## NaLiCdO2 (C2/m), +0.75% biaxial strain in the (001) plane
DFT-HSE06 results
computed bandgap: 2.43 eV

## B2NP (I-42d)
M08-SO results
computed bandgap: 5.83 eV

## ecandrewsite (ZnTiO3)
DSH results
computed bandgap: 5.69 eV
experiment: band gap = 3.06 eV

## orthorhombic Cd3Hg2S4Te (Imm2), (100) in-plane biaxial strain of -3%
DFT-HSE06 results
computed bandgap: 0.73 eV

## tetragonal Al5P2As3 (I-4m2), at the lattice parameters of Ga5P2As3
MGGAC results
computed bandgap: 2.24 eV

## trigonal AgAl5 (P-3m1)
DFT-HSE06 results
computed bandgap: 0.00 eV

## AgIn2NiBiSb (C2), at 4 GPa
DFT (LDA) results
computed bandgap: 0.00 eV

## hexagonal Sc5C3N (P63mc), +1.5% shear, axes [0001] and [1-100]
HSEsol results
computed bandgap: 0.57 eV

## B2 BaTe
DFT-HSE06 results
computed bandgap: 1.48 eV

## rhombohedral SrZnNBr (R-3m)
WC results
computed bandgap: 1.19 eV

## Ru2CuPtO8 (Immm)
DFT-HSE06 results
computed bandgap: 0.00 eV

## cubic RbBaHgBi (F-43m), at the lattice parameters of KBaHgBi
DFT-r2SCAN results
computed bandgap: 0.89 eV

## Zn5S4Te (I-4)
mBEEF results
computed bandgap: 2.58 eV

## A-type Y2O3 (P-3m1), (0001) in-plane biaxial strain of +2.4%
DFT-HSE06 results
computed bandgap: 5.57 eV
experiment: unstrained Y2O3 (Ia-3): band gap = 5.5 eV

## rock-salt NaBr, +2.25% shear, axes [110] and [001]
DFT-HSE06 results
computed bandgap: 5.29 eV
experiment: unstrained NaBr (Fm-3m): band gap = 7.1 eV

## rhombohedral In4As3Sb (R3m)
HSEsol results
computed bandgap: 0.00 eV